Simulation summary

r²SCAN+rVV10 gives CsCl-type LiAu in Pm-3m (no spin) a volume of 14 Å³ per atom. hybrid DFT (HSE06) predicts that Gd2W2MoO12 in P212121 has a volume of 23 Å³ per atom. DFT (r2SCAN) predicts that MgRhIn in P-62m has a volume of 18 Å³ per atom. r²SCAN+rVV10 gives MgCd2As2 in P42/nmc a volume of 25 Å³ per atom. r²SCAN+U gives tetragonal PbTiO3 in P4mm a volume of 13 Å³ per atom. Experiment gives it a volume of 12.68 Å³/atom (298 K, diffraction). DFT (r2SCAN) predicts that NiPt3H2 in P-3m1 has a volume of 11 Å³ per atom. hybrid DFT (HSE06) predicts that Pb2TiO4 in P42/mbc has a volume of 16 Å³ per atom. DFT (r2SCAN) gives cubic perovskite SrCuO3 a volume of 11 Å³ per atom. DFT (LDA) gives Ti2Ta2C3Cl2 in P-3m1 a volume of 13 Å³ per atom. DFT (r2SCAN) predicts that InAlSe3S2 in Cc has a volume of 27 Å³ per atom. DFT (r2SCAN) predicts that Si31C33 in P-43m has a volume of 10 Å³ per atom. r²SCAN+U gives MgFeTi4O10 in Amm2 a volume of 12 Å³ per atom. DFT (PBEsol) gives AlB2 in P6/mmm a volume of 8 Å³ per atom. DFT (PBEsol) predicts that Ni2HgIn in Fm-3m has a volume of 15 Å³ per atom. DFT (r2SCAN) gives NbC7 in P-43m a volume of 8 Å³ per atom. r²SCAN+rVV10 gives Sm12Ni27Sb20 in Pmm2 a volume of 18 Å³ per atom. DFT (r2SCAN) predicts that CuAl3Sb2Te2 in P-4m2 has a volume of 28 Å³ per atom. optB86b-vdW predicts that GeSe (germanium monoselenide) in P21/m has a volume of 23 Å³ per atom. Measurements on GeSe (Pnma) find a volume of 22.57 Å³/atom (diffraction). r²SCAN+rVV10 predicts that BiZn4Sb7O16 in P1 has a volume of 15 Å³ per atom. DFT (r2SCAN) predicts that MnSn2Sb3Te2 in R-3m has a volume of 29 Å³ per atom. r²SCANh predicts that Li2Ta2OSF8 in P4/n has a volume of 15 Å³ per atom. DFT (r2SCAN) predicts that TlSc2InTe3Se in R3m has a volume of 30 Å³ per atom. r²SCANh predicts that PrNdW2N6 in Pc has a volume of 13 Å³ per atom. hybrid DFT (HSE06) gives K6Mg3As4S12 in P-43m a volume of 36 Å³ per atom.